{"compound": "(121)-oriented Tm3Cu4Ge4 surface", "space_group": "Immm", "method": "RPBE", "ΔE‡(H2* dissociation, RPBE) [eV]": 0.63, "activation barrier Ea for dissociating gaseous H2 on the surface, calculated with the RPBE functional [eV]": 0.54, "RPBE energy of H2 fragments coadsorbed on neighboring sites [eV]": 0.16, "RPBE energy of the H2 dissociation transition state relative to the gas-phase molecule and clean surface [eV]": 0.54, "ΔE_ads of undissociated H2 at the RPBE level [eV]": -0.08}
{"compound": "ThP", "space_group": "Fm-3m", "system": "(100) surface", "method": "PBE", "workfunction [eV]": 3.03}
{"compound": "YAlO3", "space_group": "R-3c", "method": "r2SCAN", "EST(h⁺) [eV]": 0.49, "hole polaron level depth (ε_pol − E_VBM) [eV]": 1.58}
{"compound": "HF/TFA (210 °C, 15000 Pa)", "method": "B3LYP-D3(BJ)", "remark": "the pressure is the additive's, beside 1,000 Pa of HF", "transition-state energy with the helper on nitride [eV]": -0.45, "transition state energy on oxide with the additive [eV]": 0.26}
{"compound": "TlCdHfF7", "space_group": "Cmcm", "method": "PET-MAD corrected by r²SCAN, by classical dynamics", "activation energy of fluorine self-diffusion in the defect-free crystal from molecular dynamics with a DFT-corrected interatomic potential [eV]": 0.57}
{"compound": "ScAlCO", "space_group": "R-3m", "method": "HSE06", "calculated minimum direct band gap [eV]": 2.42}
{"compound": "GaAs: GaAs with 3 As removed, in charge state −1, structure 9ea976", "method": "Our DFT code (PBEsol)", "E − E_initial [eV]": -0.80}
{"compound": "Y2Al3C3N", "space_group": "P-6m2", "method": "r2SCAN", "D_calc [g cm⁻³]": 4.36, "energy above the convex hull of competing phases [meV atom⁻¹]": 81, "energy of cohesion [eV per atom]": 5.87}
{"compound": "vacancy-ordered double perovskite Cs2PdBr6", "space_group": "Fm-3m", "method": "vdW-DF-cx", "V/N [Å3/atom]": 32.5}
{"compound": "CHA-type AlPO4 with Zn and a proton", "method": "Our DFT code (PBE-D4)", "E_bind(NH3) [kJ/mol]": 155, "E_bind(H2O) [kJ/mol]": 88.6, "E_bind(PH3) [kJ/mol]": 96.0, "Df [Å]": 3.4}
{"compound": "CdCl2-type MgCl2", "method": "r²SCAN+rVV10", "calculated band gap of the free-standing monolayer [eV]": 7.02}
{"compound": "Bi2HgTe4", "space_group": "R-3m", "method": "vdW-DF3-opt2", "D_calc [g cm⁻³]": 8.21, "density of states at the Fermi level [per eV per atom]": 0.049}
{"compound": "SbO(PO4)", "space_group": "C2/c", "observed": "volume 12.35 Å³/atom (diffraction)", "method": "r²SCAN+rVV10", "V/N [Å3/atom]": 12.3}
{"compound": "Ac3IrIn", "space_group": "Pm-3m", "method": "r²SCAN+rVV10", "D_calc [g cm⁻³]": 8.62, "energy above the convex hull of competing phases [meV atom⁻¹]": 131, "energy of cohesion [eV per atom]": 4.81, "density of states at the Fermi level [per eV per atom]": 0.89}
{"compound": "AcCuSi", "space_group": "P-6m2", "method": "r2SCAN", "V/N [Å3/atom]": 23.2}
{"compound": "TiRe4OsN2", "space_group": "P-3m1", "system": "(0001) surface", "method": "RPBE", "E_ads(S) from RPBE [eV]": -1.29}
{"compound": "TbZrNi2Sb2", "space_group": "R3m", "method": "r2SCAN", "energy above the convex hull of competing phases [meV atom⁻¹]": 27}
{"compound": "(107)-oriented alpha-ThSi2-type YbSi2 surface", "method": "r²SCAN+rVV10", "workfunction [eV]": 4.30}
{"compound": "Rh overlayer on Pt(111)", "method": "VASP (RPBE)", "d-band center [eV]": -1.50, "minimum energy change for swapping with a second-layer atom [eV]": -0.45, "overpotential for the oxygen reduction reaction [V]": 1.40, "HER overpotential η_HER [V]": 0.29, "dissolution potential U_diss [V]": 0.657}
{"compound": "HKMG stack (ZrN gate, 2.3 nm HfO2, 0.7 nm SiO2 interlayer) with 2 Al at the cap plane, 3 atom(s) missing from the O plane, 4 missing from the contact plane and 2 O present in the second plane", "method": "drift-diffusion with the PBEsol barrier (HSE06 oxide band edges)", "transistor threshold voltage VTH [V]": 0.333, "channel sheet carrier density [10¹²/cm²]": 4.99}
{"compound": "Lu2Te3", "space_group": "R-3", "method": "HSE06", "calculated energy band gap [eV]": 1.49}
{"compound": "BaMgSn", "space_group": "P4/nmm", "method": "r2SCAN", "net magnetic moment μ [Bohr magnetons per atom]": 0.00}
{"compound": "RuB4S4", "space_group": "P1", "method": "r2SCAN", "net magnetic moment μ [Bohr magnetons per atom]": 0.00}
{"compound": "TaS2Cl2", "space_group": "C2/m", "system": "gap: HSE06, wavelength: 589, thickness: 500", "method": "an independent-particle absorption spectrum (r²SCAN+rVV10, shifted to HSE06's gap)", "calculated blueshift of the optical absorption onset from the electronic band gap [eV]": 0.40, "n(589 nm)": 2.50, "589 nm birefringence": 0.258}